Calculated properties

Formula	Symmetry	Case	Method	Remark	Result	measured
Zr2Ni3Si	P63/mmc	(11-21) surface, no spin	GGA-PBEsol	-	E_surf 2.32 J/m2	-
Ga2AlAsTe3	Cm	-	HSE06 hybrid DFT	-	calculated Eg 0.75 eV	-
CoAl2	Fd-3m	N_{i} defect	r2SCAN meta-GGA	-	N binding energy (one added atom) 0.46 eV; partial atomic volume of a single added N atom 10.0 Å3; change in the cell's net magnetic moment due to a single nitrogen interstitial 0.60 μ_B	-
Fe2MnAl	I4/mmm	-	r2SCAN meta-GGA	-	mass density 6.36 g/cm³; energy relative to competing phases 86 meV atom⁻¹; cohesive energy of the solid 4.14 eV/atom; electronic DOS g(EF) 0.73 per eV per atom	-
(111) CrB-type tantalum monoboride surface	-	-	r2SCAN meta-GGA	-	E_surf 3.31 J/m2	-
Ga31O45(BO3)	R3	-	B3LYP	-	atomic volume 9.9 Å³ per atom	-
PrMnSi2	Cmcm	N_{i} defect	r2SCAN meta-GGA	4f moments left out	N binding energy (one added atom) -0.19 eV; partial atomic volume of a single added N atom 8.6 Å3; change in the cell's net magnetic moment due to a single nitrogen interstitial 0.45 μ_B	-
InSb2S4I	C2/m	-	the study of doping limits (r2SCAN+rVV10, against HSE06's band edges)	-	depth of the n-type pinning level below the bottom of the conduction band 0.40 eV	-
Ti3TaN2	Cmcm	v_{N}^× defect, N-rich growth conditions	r2SCAN meta-GGA	-	formation enthalpy 3.88 eV	-
magnesium tellurite	Pnma	-	r2SCAN+U	-	calculated minimum direct band gap 4.01 eV	-
(100) face-centered cubic palladium surface	-	-	r2SCAN+rVV10	-	work function 5.17 eV	work function 5.3 eV ((100) face)
(210) HfTe4 surface	P4/mcc	-	r2SCAN+rVV10	-	E_surf 0.39 J/m2	-
RaTi2O5	Pnma	-	HSE06 hybrid DFT	-	calculated minimum direct band gap 5.13 eV; calculated Eg (with SOC) 4.96 eV; mass density 5.63 g/cm³; energy relative to competing phases -24 meV atom⁻¹	-
(100) Y5Si4 surface	P2_1/c	-	r2SCAN meta-GGA	on (100), next to Si and Y	DFT-r2SCAN reaction barrier for N2 dissociation starting from the free molecule and clean surface 0.03 eV; E_ads(dissociated N2, adjacent fragments, r2SCAN) -2.86 eV	-
ThCu2Al5	Immm	-	r2SCAN meta-GGA	-	magnetization M 0.00 μB per atom	-
As2Se2S	C2/m	-	DD-RSH-CAM with spin-orbit coupling	-	calculated Eg 1.01 eV	As2Se2S (amorphous): optical gap 1.94 eV
L12 zirconium trialuminide	Pm-3m	-	r2SCAN meta-GGA	-	shear modulus μ 75 GPa; Young modulus 184 GPa	ZrAl3 (I4/mmm): Young's modulus 200 GPa (295 K, Berkovich nanoindentation)
alpha-platinum dioxide	P-3m1	-	rev-vdW-DF2	-	mass density 10.67 g/cm³; energy relative to competing phases 48 meV atom⁻¹	density 10.2 g/cm³
La2SnO	P4/nmm	-	r2SCAN meta-GGA	-	formation energy from the elements -2.08 eV/atom	-
α-Ta2C	P-3m1	-	r2SCAN+rVV10	-	mass density 15.09 g/cm³; energy relative to competing phases -106 meV atom⁻¹; cohesive energy of the solid 8.85 eV/atom; electronic DOS g(EF) 0.21 per eV per atom	density 15.1 g/cm³ (298 K); Ta2C (hexagonal): cohesive energy 8.58 eV per atom (atomization energy from thermochemical data at 298 K)
(110) TiTa2B2 surface	P4/mbm	-	r2SCAN meta-GGA	-	E_surf 3.29 J/m2	-
YRh3	P6_3/mmc	-	r2SCAN meta-GGA	-	mass density 9.65 g/cm³; energy relative to competing phases -18 meV atom⁻¹; cohesive energy of the solid 5.71 eV/atom; electronic DOS g(EF) 0.81 per eV per atom	-
indium oxybromide	Pmmn	-	HSE06 hybrid DFT	-	calculated minimum direct band gap 3.51 eV	-
chalcopyrite copper gallium telluride	-	-	r2SCAN+rVV10	-	particle elongation (Gibbs–Wulff construction) 1.11; flatness of the Wulff polyhedron 1; fraction of the Wulff shape covered by the predominant {hkl} family 53 %; weighted surface energy γ̄ (Wulff shape) 0.53 J/m2; formation energy E_f of 5 nm NPs -0.204 eV/atom; sphericity of the equilibrium crystal shape 0.92	-
MnRuAs4	P21212	elements: metals	r2SCAN meta-GGA	-	minimum swap energy ΔE_swap over pairs of unlike atoms -0.06 eV	-
(001) chromium uranate surface	Pbcn	-	r2SCAN meta-GGA	-	E_surf 1.39 J/m2	-
Ba2Bi2O5	P2_1/c	Cl_{i} defect	the study of a defect (r2SCAN, against HSE06's band edges)	-	defect formation energy at mid-gap under the most favorable growth conditions 2.95 eV; interstitial formation energy at mid-gap (elemental reference) 0.59 eV	-
zirconium disulfide	Fd-3m	-	r2SCAN meta-GGA	-	mass density 3.60 g/cm³; energy relative to competing phases 8 meV atom⁻¹; cohesive energy of the solid 5.65 eV/atom	ZrS2 (P-3m1): cohesive energy 5.98 eV per atom (heats of formation); ZrS2 (hexagonal, P-3m1): density 3.82 g/cm³ (298 K)
ZnGaAsS	R3m	-	r2SCAN+rVV10	-	mass density 4.78 g/cm³; energy relative to competing phases 41 meV atom⁻¹; cohesive energy of the solid 3.37 eV/atom	-
CsNdO2	P6_3/mmc	-	r2SCAN meta-GGA	-	formation energy from the elements -2.75 eV/atom	-
lithium zirconium nitride	P-3m1	-	r2SCAN meta-GGA	-	mass density 4.37 g/cm³; energy relative to competing phases -114 meV atom⁻¹; cohesive energy of the solid 5.00 eV/atom	-
ZrTi4N	C2/c	S_{i} defect	r2SCAN meta-GGA	-	S binding energy (one added atom) 2.44 eV; partial atomic volume of a single added S atom 15.1 Å3; change in the cell's net magnetic moment due to a single sulfur interstitial 0.00 μ_B	-